Calculations on tetragonal In5PAs4 [I-4m2] with PET-MAD-S 1.6 (machine-learned potential) yield an average volume per atom of 27.9 Å³ per atom.

Calculations on Au4AgIn2Sn [Pmm2] (-1.5% uniaxial strain along [100]) with PET-OMAD-S (machine-learned potential) yield an average volume per atom of 19.7 Å³ per atom.

With DFT (PBEsol), we obtain for rhombohedral MoCu5 [R-3c] an average volume per atom of 12.1 Å³ per atom.

Calculations on Ir11Ni [P-6m2] (at 6 GPa) with GFN1-xTB (tight binding) yield an average volume per atom of 14.7 Å³ per atom.

Calculations on tetragonal Pb2ZrHfO6 [P4mm] (+0.5% biaxial strain in the (001) plane) with MACE-MPA-0 (machine-learned potential) yield an average volume per atom of 14.9 Å³ per atom.

Calculations on stannite Cu2CdSnSe4 [I-42m] (-1.6% biaxial strain in the (001) plane) with DFT (r2SCAN) yield an average volume per atom of 24.3 Å³ per atom. Measurements on unstrained Cu2CdSnSe4 (I-42m) find a volume of 24.26 Å³/atom (diffraction).

Calculations on PtNiGe2 [P21/m] (-0.75% biaxial strain in the (001) plane) with MACE-MPA-0 (machine-learned potential) yield an average volume per atom of 15.4 Å³ per atom.

Calculations on orthorhombic In2PbP2 [Cmcm] (-1.6% uniaxial strain along [100]) with DFT (PBEsol) yield an average volume per atom of 24.0 Å³ per atom.